First-principles data

crystal & space group & case & method & atomic volume [Å³/atom] & experiment \\
\hline
orthorhombic Cu$_2$SSnTe$_2$ & No. 36 & - & HSE06 & 26 & - \\
rhombohedral KNbS$_3$ & No. 148 & - & PBEsol & 25 & - \\
tetragonal MoSe$_2$ & No. 136 & - & r²SCAN & 21 & - \\
rhombohedral MgO & No. 166 & - & rigid-ion Morse (force field) & 10 & MgO (Fm-3m): volume 9.33 Å³/atom (diffraction) \\
trigonal ordered Ga$_{0.25}$Al$_{0.75}$As$_{0.75}$Sb$_{0.25}$ & No. 156 & - & PET-MAD-S 1.6 (machine-learned potential) & 25 & - \\
orthorhombic F$_4$LiRh & No. 65 & - & PET-MAD-S 1.6 (machine-learned potential) & 11 & - \\
CuAu-ordered AlCuSe$_2$ & No. 115 & +1.6% [110] uniaxial strain & rVV10 & 22 & unstrained AlCuSe2 (I-42d): volume 21.54 Å³/atom (diffraction) \\
orthorhombic ordered Al$_{0.5}$Ga$_{0.5}$Sb$_{0.25}$As$_{0.75}$ & No. 25 & - & PBEsol & 24 & - \\